First-principles data

HSE06@PBE gives Tl9Sb2AsS9 in P3m1 (+3% biaxial strain in the (11-20) plane) a theoretical smallest direct gap of 2.219 eV.

GFN1-xTB (tight binding) predicts that an atomically thin sheet of AgI has a theoretical smallest direct gap of 3.667 eV.

WC gives ordered Ga₀.₅Sc₀.₅N in R3m, No. 160 a theoretical smallest direct gap of 2.273 eV.

GLLB-SC gives B20 OsSi a theoretical smallest direct gap of 0.760 eV. Experimentally, it has a band gap of 0.34 eV (direct).

hybrid DFT (HSE06) gives PbMg4SeTe4 in R3m a theoretical smallest direct gap of 2.198 eV.

HSE06@PBE gives ordered ZnS₀.₅Se₀.₅ in R3m, No. 160 a theoretical smallest direct gap of 2.371 eV.

PBE0@PBE gives double perovskite Ba2MgWO6 in Fm-3m a theoretical smallest direct gap of 5.349 eV.

HSE06@PBE predicts that Ta₂O₅ in Cmmm, No. 65 (uniaxial strain ∥ [001]: +4.5%, transverse dimensions constant) has a theoretical smallest direct gap of 4.037 eV. As measured, unstrained Ta2O5 (Amm2) has a band gap of 4.0 eV (powder, diffuse reflectance).

HSE06@PBE gives ordered InGa₀.₅Al₀.₅O₃ in P6̄m2, No. 187 a theoretical smallest direct gap of 3.767 eV.

HSE06@PBE predicts that cubic double perovskite Sr₂ZnMoO₆ (at 2.5 gigapascals) has a theoretical smallest direct gap of 4.122 eV.

HSE06@PBE predicts that ordered Mg₀.₅Zn₀.₅O in P3m1, No. 156 (at 16 gigapascals) has a theoretical smallest direct gap of 4.240 eV. Experiment gives Mg0.5Zn0.5O (alloy, P63mc) a band gap of 4.5 eV (film).

mBJ predicts that Ge₅Si in P3m1, No. 156 (-1% (0001) biaxial strain) has a theoretical smallest direct gap of 1.195 eV.

HSE06@PBE gives ordered Mg₀.₂₅Zn₀.₇₅O in Pm, No. 6 (+3% [100]/[001] shear strain) a theoretical smallest direct gap of 2.996 eV. When Mg0.25Zn0.75O (alloy, wurtzite, P63mc) is measured, the band gap is 3.8 eV (film, 300 K, optical absorption).

TPSS gives tetragonal BaTiO₃ in P4mm, No. 99 (+1% (001) biaxial strain) a theoretical smallest direct gap of 2.318 eV. In experiments on unstrained BaTiO3 (tetragonal, P4mm), the smallest direct gap is 3.05 eV (single crystal, 298 K, from k^2 extrapolation, optical absorption edge).

DFT (PBEsol) gives CdTiN₂ in R3̄m, No. 166 (+1.6% equibiaxial strain in (0001), other strain components zero) a theoretical smallest direct gap of 1.098 eV.

HSE06@PBE predicts that ordered Sn₀.₂₅Ge₀.₂₅Si₀.₅O₂ in Pm, No. 6 (-2% (001) biaxial strain) has a theoretical smallest direct gap of 4.487 eV.

DFT (PBEsol) gives wolframite-type MgWO₄ (-2% (010) biaxial strain) a theoretical smallest direct gap of 3.314 eV. Experimentally, unstrained MgWO4 (wolframite, P2/c) has a band gap of 4.06 eV (direct, optical absorption).

DFT (PBE) gives ordered AlP₀.₅As₀.₅ in R3m, No. 160 a theoretical smallest direct gap of 2.202 eV.

HSE06@PBE gives ordered Mg₀.₅Cd₀.₅S₀.₅Se₀.₅ in R3m, No. 160 (+2.4% strain applied along the [0001] axis) a theoretical smallest direct gap of 2.536 eV.

HSE06@PBE predicts that SnGe₅S₆ in Pm, No. 6 (remark: doubtful: the step to a band edge, which was taken from another method's bands, may not hold here) has a theoretical smallest direct gap of 0.493 eV.

DFT (PBEsol) gives NaCu₃O₂ in R3̄m, No. 166 a theoretical smallest direct gap of 1.280 eV.

HSE03 predicts that HfS₂ in P3̄m1, No. 164 (at the lattice parameters of HfSe₂) has a theoretical smallest direct gap of 2.645 eV.

HSE03 gives PbSnHfTiO₆ in F4̄3m, No. 216 (at 9 gigapascals) a theoretical smallest direct gap of 2.824 eV.

HSE06@PBE predicts that CaTeO₄ in P6₂22, No. 180 has a theoretical smallest direct gap of 4.221 eV.

PBE0@PBE predicts that vacancy-ordered double perovskite Cs₂SnCl₆ (+2% equibiaxial strain in (001), other strain components zero) has a theoretical smallest direct gap of 4.755 eV. When unstrained Cs2SnCl6 (cubic vacancy-ordered perovskite, Fm-3m) is measured, the optical gap is 4.4 eV (powder, optical absorption).

r2SCAN+D4 gives KF in Fm3̄m, No. 225 a theoretical smallest direct gap of 6.960 eV. In the lab, it shows a band gap of 10.7 eV (rocksalt).

GW (G₀W₀@PBE) gives PbTiO₃ in Pm3̄m, No. 221 (at the lattice parameters of PbHfO₃) a theoretical smallest direct gap of 2.879 eV.

DFT (PBE) gives ScInGa₂O₆ in P3̄m1, No. 164 a theoretical smallest direct gap of 2.415 eV.

DFT (PBE) predicts that an atomically thin sheet of ordered AlTe₀.₂₅Se₀.₂₅S₀.₅ has a theoretical smallest direct gap of 1.541 eV.

hybrid DFT (HSE06) predicts that zincblende SnC has a theoretical smallest direct gap of 1.610 eV.

SCAN gives Ba2SrTi3O9 in Cmmm (at 5 GPa) a theoretical smallest direct gap of 2.346 eV.

GLLB-SC predicts that Li₂SnMoO₆ in R3̄, No. 148 (-4.5% (0001) biaxial strain) has a theoretical smallest direct gap of 4.524 eV.